DFT results

Li6CdIn5 in P3m1 was studied in SevenNet-0 (machine-learned potential), where its atomic volume equals 20.2 Å3/atom. A 2D sheet of BiTeI (under an in-plane biaxial strain of +1%) was studied in MACE-MPA-0 (machine-learned potential), where its lowest zone-center optical phonon frequency (negative if imaginary) equals 63.25 cm⁻¹. Within PET-OMat-S (machine-learned potential), Al5BP6 in No. 8 (remark: without LO-TO splitting) is found to have a highest Γ-point phonon frequency of 603 cm⁻¹. Ba3HfTi2O9 in Amm2 (+1.2% uniaxial strain along [001]) was studied in DFT (PBEsol), where its CBM effective mass equals 0.80 m_0. Within PBE+U, Cu2CrNb2O8 in No. 15 is found to have a highest spin magnetic moment among all atomic sites of 2.940 μB. Pb6O in No. 163 (-3% equibiaxial strain in (0001), other strain components zero) was studied in revPBE, where its DOS within ~0.4 eV of EF equals 0.431 states/eV per atom. NaSnIBr2 in No. 123 was studied in rSCAN, where its calculated VBM–CBM gap equals 0.33 eV. KLi6VO6 in R-3m was studied in DFT (r2SCAN), where its highest spin magnetic moment among all atomic sites equals 0.000 μB. Within GW (G₀W₀@PBE), KLiHI in P4mm (+3% biaxial strain in the (100) plane) is found to have a calculated smallest direct gap of 5.593 eV. Sn2AlBiO6 in No. 225 was studied in DFT (r2SCAN), where its atomic volume equals 12.6 Å3/atom. Hf2TiVO8 in No. 111 (cell parameters taken from Hf2ZrTiO8) was studied in DFT (PBE), where its mean NN distance equals 1.942 Å and its mean bond length between the V site and its 8 nearest neighbours equals 2.231 Å. ScHf3 in No. 194 was studied in DFT (r2SCAN), where its DOS within ~0.2 eV of EF equals 0.666 states/eV per atom. Within DFT (PBEsol), Ta2W2MoN5 in No. 156 (biaxially strained by +2.4% in the (0001) plane) is found to have a lattice strain Δd/d0 of the (0001) planes of -1.395 %. CSi3 in No. 31 was studied in DFT (PBE), where its atomic volume equals 14.9 Å3/atom. Within PET-MAD-S 1.6 (machine-learned potential), PbZnS2 in No. 156 (remark: doubtful: it relaxed to a cell whose proportions differ from the given one's by over 8%) is found to have a ΔHf of -0.66 eV atom⁻¹. WMo2N3 in No. 36 (under 5 GPa pressure) was studied in DFT (PBEsol), where its DOS within ~0.4 eV of EF equals 0.445 states/eV per atom. Within DFT-LDA, MgZn4O8 in No. 216 (remark: doubtful: it includes the strain energy of another functional's geometry) is found to have a ΔHf of -0.96 eV atom⁻¹. HfW2GeO8 in No. 123 was studied in DFT (PBE), where its DOS within ~0.4 eV of EF equals 0.462 states/eV per atom. Ti3Co3Ge2Si in No. 189 (biaxially strained by +1% in the (0001) plane) was studied in SCAN, where its spin polarization near EF equals -19.32 % and its highest spin magnetic moment among all atomic sites equals 1.153 μB. Within DFT (r2SCAN), LiNiP2O7 in No. 5 (biaxially strained by -0.8% in the (100) plane) is found to have an atomic volume of 9.9 Å3/atom. Within DFT (r2SCAN), HfZrTi2Si4 in Pmmm (remark: doubtful: it includes the strain energy of another functional's geometry) is found to have a ΔHf of -0.48 eV atom⁻¹. Within MACE-MPA-0 (machine-learned potential), B2 NiMn in Pm-3m is found to have a Hill-averaged shear modulus GH of 67.33 GPa, a VRH-averaged elastic modulus E of 177.0 GPa and a Poisson's ratio (Voigt–Reuss–Hill average) of 0.315. Within r²SCANh, Ga2SbB3N6 in No. 146 (under 3 GPa pressure) is found to have a calculated smallest direct gap of 3.548 eV. ordered W0.5Mo0.5O3 in No. 35 (uniaxial [001] strain of -1.5%) was studied in DFT (PBE) (remark: doubtful), where its reciprocal of the direction-averaged inverse hole effective mass equals 1.899 m_0. Within SCAN, rocksalt CdTe in No. 225 is found to have a DOS within ~0.2 eV of EF of 0.371 states/eV per atom and an average electron speed at the Fermi level of 5.620 10⁵ m/s. Within DFT (r2SCAN), CdZnS2 in P3m1 (+1.2% biaxial strain in the (10-10) plane) is found to have a reciprocal of the direction-averaged inverse hole effective mass of 0.576 m_0, an E_strained − E_unstrained of 2.027 meV atom⁻¹ and an average in-plane stress (tensile positive) of 1.310 GPa. GeSi5 in No. 119 was studied in GFN1-xTB (tight binding) (remark: without LO-TO splitting), where its highest Γ-point phonon frequency equals 439 cm⁻¹. rock-salt InN in Fm-3m was studied in DFT-LDA, where its atomic volume equals 12.1 Å3/atom. Measurements on InN (P63mc) find a volume of 15.39 Å³/atom (diffraction). BeZnS2 in P3m1 was studied in PBE+D3(BJ), where its lowest zone-center optical phonon frequency (negative if imaginary) equals 108.1 cm⁻¹. Within PET-OMAD-S (machine-learned potential), BaCaW2O8 in No. 82 (biaxially strained by -1% in the (001) plane) is found to have an E_strained − E_unstrained of 1.201 meV atom⁻¹ and an average in-plane stress (tensile positive) of -1.332 GPa. Within PET-OMat-S+D3(BJ) (machine-learned potential), MoSeTe in No. 186 (biaxially strained by +1.6% in the (0001) plane) (remark: without LO-TO splitting) is found to have a highest Γ-point phonon frequency of 320 cm⁻¹. Within r²SCAN+rVV10, a 2D sheet of MoWS2Te2 (remark: doubtful) is found to have an ionisation energy of 4.56 eV.